DFT results

SnS2 (space group Fd-3m), at 3 GPa by GLLB-SC → electron effective mass 0.41 m₀
rhombohedral ordered Sc0.25Al0.75N (space group #160), -2.25% biaxial strain in the (11-20) plane by MACE-MPA-0 (machine-learned potential) → volume per atom 11.3 Å^3/atom
Pb (space group Im-3m) by WC → volume per atom 29.9 Å^3/atom; vs expt.: Pb (Fm-3m): volume = 30.33 Å³/atom (diffraction)
CsMnBr3 (space group P63/mmc), -1% biaxial strain in the (0001) plane by HISS (remark: not the ground state; doubtful) → mh* (harmonic average over directions) 0.907 m₀
monoclinic FeCSi (space group #12), spins ferromagnetic by TM → electronic DOS in a window of about ±0.4 eV centered on the Fermi energy 0.371 states/eV per atom, degree of spin polarisation around EF -0.13 %, largest single-site spin moment (m_max) 0.597 μB
NaSbO2 (space group C2/c) by DFT (r2SCAN) → mh* (harmonic average over directions) 0.898 m₀
orthorhombic Cu3In (space group #59) by BEEF-vdW → formation energy 0.01 eV atom⁻¹
orthorhombic NiPtAgCuGa4 (space group #25) by SOGGA → volume per atom 14.1 Å^3/atom
MgPb3Sn2S6 (space group P3m1), -0.5% biaxial strain in the (0001) plane by hybrid DFT (HSE06) → computed electronic band gap 0.23 eV
PtVMoS6 (space group Cm), at 4 GPa by rev-vdW-DF2 → volume per atom 16.4 Å^3/atom
rhombohedral KLuTe2 (space group #166) by MACE-MPA-0 (machine-learned potential) → C44 16.28 GPa, Hill-averaged Poisson ratio 0.254, longitudinal acoustic velocity (polycrystalline average) 2.991 km s⁻¹, shear sound speed (polycrystalline) 1.717 km s⁻¹, Debye temperature (elastic) 173.7 K
orthorhombic Mg2AgAuSe4 (space group #65) by MS1 (remark: doubtful: it includes the strain energy of another functional's geometry) → formation energy -0.60 eV atom⁻¹
C6H8N8O8 (space group C2/m), at 3 GPa by HSE06+D3 → maximum distance from N to its first-shell neighbors 1.403 Å, ΔV/V0 -10.42 %
rhombohedral MgLa2SiS6 (space group #148) by DFT (r2SCAN) → volumetric mass density 4.169 g/cm3, ⟨dNN⟩ 2.437 Å, lattice constant a 6.827 Å, length of lattice vector c 15.47 Å, average nearest-neighbor distance at the 2-coordinate S site 2.424 Å
tetragonal MgBeSi2As4 (space group #82) by DFT (r2SCAN) → formation energy -0.32 eV atom⁻¹
TiNb3Ga4 (space group Pmm2), +2% biaxial strain in the (001) plane by hybrid DFT (HSE06) → computed electronic band gap 0.00 eV
tetragonal Mn5Fe2Ni7 (space group #123), +1.2% biaxial strain in the (001) plane by DFT (PBEsol) → (001) out-of-plane strain -1.334 %
hexagonal delafossite ScCuO2, +0.75% uniaxial strain along [0001] by HLE17 (remark: doubtful) → mh* (harmonic average over directions) 6.663 m₀
tetragonal Ru3ZnGe2 (space group #123), at 9 GPa by DFT (PBEsol) → electronic DOS in a window of about ±0.2 eV centered on the Fermi energy 0.685 states/eV per atom
dhcp Al by DFT (PBEsol) → electronic DOS in a window of about ±0.2 eV centered on the Fermi energy 0.400 states/eV per atom, average vF 12.99 10⁵ m/s
hexagonal CoPtFe6 (space group #187) by hybrid DFT (HSE06) (remark: not the ground state) → electronic DOS in a window of about ±0.2 eV centered on the Fermi energy 0.429 states/eV per atom, degree of spin polarisation around EF -55.99 %, largest single-site spin moment (m_max) 3.219 μB
hexagonal ScAl2Ga6 (space group #191) by MACE-MPA-0 (machine-learned potential) (remark: doubtful: it relaxed to a cell whose proportions differ from the given one's by over 8%) → bulk modulus K 64 GPa
rhombohedral CsBrF6 (space group #166), -3% uniaxial strain along [0001] by hybrid DFT (HSE06) → mean transverse normal strain 0.918 %
tetragonal ordered Cu4Sn0.5Ge0.5 (space group #89) by r2SCAN+SOC → electronic DOS in a window of about ±0.2 eV centered on the Fermi energy 0.236 states/eV per atom